First-principles data

DFT (r2SCAN) gives La4Zn4Al3In in Pm a B0 of 56 GPa.
As measured, HgSe (F-43m) has a bulk modulus of 50 GPa. DFT-PBEsol gives HgSe in Cmc21 a B0 of 51 GPa.
PET-OMAD-S (machine-learned potential) predicts that MgTaRh2 in I4/mmm has a B0 of 196 GPa.
DFT-PBEsol predicts that Ta3Nb3Mo2 in R-3m has a B0 of 214 GPa.
Stillinger-Weber (force field) predicts that Zn4Cd6SeSTe8 in P1 has a B0 of 51 GPa.
DFT (r2SCAN) predicts that TiNb2Si3Ge3 in C2 has a B0 of 158 GPa.
PET-OMAD-S (machine-learned potential) gives Sc4TiIr5 in P4/mmm a B0 of 172 GPa.
MACE-MPA-0 (machine-learned potential) gives Fe2PtNi5 in Pbam a B0 of 214 GPa.
DFT-PBEsol gives Ba5Sr4Mg in P4/mmm a B0 of 11 GPa.
MACE-MPA-0 (machine-learned potential) predicts that Mn3FeBC3 in Pm has a B0 of 188 GPa.
HISS predicts that Ni9Si2Sb in P4/mmm has a B0 of 231 GPa.
PET-MAD-S 1.6 (machine-learned potential) predicts that RaPtBr6 in R-3m has a B0 of 21 GPa.